Calculated properties

PBEsol predicts that a (100) slab of barium gold phosphide Ba₈Au₂P (C2/m, no. 12) (slab thickness = 6.6 Å) has a theoretical band gap of 0.00 eV. PBEsol+D3(BJ) predicts that a La₂OSe₂(110) slab (Cmc2₁, no. 36) (slab thickness = 16.1 Å) has a theoretical band gap of 1.33 eV. PBEsol gives a (110) slab of CaLa intermetallic (slab thickness ca. 10 Å, Miller indices {100} in the underlying cubic lattice, Li substitution at the outermost Ca positions) a theoretical band gap of 0.00 eV. MS0 gives Mg3IrAu2 (P4/mmm) a theoretical band gap of 0.00 eV. Experiment gives bulk PbSe0.5Te0.5 (alloy, Fm-3m) a band gap of 0.3 eV (300 K, optical gap). HSEsol predicts that an ordered PbSe₀.₅Te₀.₅(112̄0) slab (R3m, no. 160) (slab thickness = 8.7 Å) has a theoretical band gap of 1.83 eV. HISS gives a (101) film of Ta3B2 (about 9 Å thick, with Nb for the outermost Ta) a theoretical band gap of 0.00 eV. HSE06 predicts that Sc3GeN (P4/mbm) has a theoretical band gap of 0.00 eV. evGW@r2SCAN gives the cesium indium bismuth iodide Cs₂InBiI₆ (Fm3̄m, no. 225) a theoretical band gap of 1.27 eV. PBEsol gives a (110) slab of titanium nickel germanide TiNiGe (thickness ≈ 8 Å, indices referred to the ordered cell) (remark: doubtful: the gap is so narrow that the bands may be crossed or inverted) a theoretical band gap of 0.06 eV. HSE06 gives a (101) film of Sr2Ag2In (about 9 Å thick (on the ordered crystal's own axes), with Ba for the outermost Sr) a theoretical band gap of 0.00 eV. HISS predicts that a (001) slab of rubidium titanium selenide RbTiSe₂ (around 8 Å in thickness, indices relative to the ordered structure's axes, outermost Se exchanged for Te) has a theoretical band gap of 2.01 eV. HSE06 gives a (100) slab of cesium gold hydride CsAuH₃ (I4/mmm, no. 139) (slab thickness = 12.5 Å) a theoretical band gap of 4.06 eV. r2SCAN predicts that an AlB₂N₂P(100) slab (I4̄m2, no. 119) (slab thickness = 5.9 Å) (remark: doubtful: the cells may differ in a second way, such as a distortion that only some of them made, so their differences needn't come from the stated change) has a theoretical band gap of 0.98 eV. When bulk Al (Fm-3m) is measured, the band gap is 0 eV (a metal, no gap). HSE06 gives the (0001) surface of Al (R-3m) (14.0 Å film) a theoretical band gap of 0.00 eV. SG4 predicts that a CdHg₂S₂Se(010) slab (Cmc2₁, no. 36) (slab thickness = 3.6 Å) has a theoretical band gap of 1.26 eV. HSE06 predicts that an ordered Mg₀.₅Hg₀.₅S(112̄0) slab (R3̄m, no. 166) (slab thickness = 7.9 Å) has a theoretical band gap of 3.17 eV. r2SCAN predicts that the zinc cadmium actinium oxide ZnCdAc₄O₈ (Cmmm, no. 65) has a theoretical band gap of 1.11 eV. HSE06 gives PdIn₂ intermetallic (I4/mcm, no. 140) a theoretical band gap of 0.00 eV. HSEsol gives the yttrium silver selenide YAgSe₂ (P4̄2₁m, no. 113) a theoretical band gap of 1.76 eV. HLE17 gives ordered Cs₀.₂Rb₀.₈I (Immm, no. 71) a theoretical band gap of 5.24 eV. r2SCAN predicts that Y6BiSe5 (C2/m) has a theoretical band gap of 0.00 eV. PBEsol gives an ordered Hf₀.₅Ti₁.₅Mn(101) slab (P4/mmm, no. 123) (slab thickness = 5.7 Å) (remark: doubtful) a theoretical band gap of 0.00 eV. r2SCAN predicts that a (112̄0) slab of scandium carbide Sc₅C (R3̄m, no. 166) (slab thickness = 6.5 Å) has a theoretical band gap of 0.00 eV. r2SCAN predicts that a (001) slab of BaPdSn intermetallic (P2₁3, no. 198) (slab thickness = 14.2 Å) has a theoretical band gap of 0.00 eV.